First-principles data

crystal; symmetry; system; theory; atomic volume [A^3/atom]; expt.
WC-type ZrTe; -; [11-20] axis strained uniaxially by +0.75%; DFT-PBEsol; 23.4; unstrained ZrTe (P-6m2): volume = 23.63 Å³/atom (diffraction)
IrPdCuGa; F-43m, #216; under an applied pressure of 10 GPa; DFT (LDA); 12.5; -
TiSn3O8; Immm, #71; -; DFT-PBEsol; 11.7; -
Mo2SnC; P-6m2; -; DFT-HSE06; 14.2; -
Mg2PtZn3; R-3m, #166; -; DFT-HSE06; 16.3; -
ordered In0.25Ga0.5Al0.25P; Pmm2, #25; -; PET-MAD-S 1.6 (machine-learned potential); 21.6; -
A15 V3Pt; Pm-3n; +2.4% biaxial strain in the (001) plane; MEAM (force field); 14.3; unstrained V3Pt (Pm-3n): volume = 13.89 Å³/atom (diffraction)
Sb3AlN3P; P3m1, #156; -; SCAN+rVV10; 18.8; -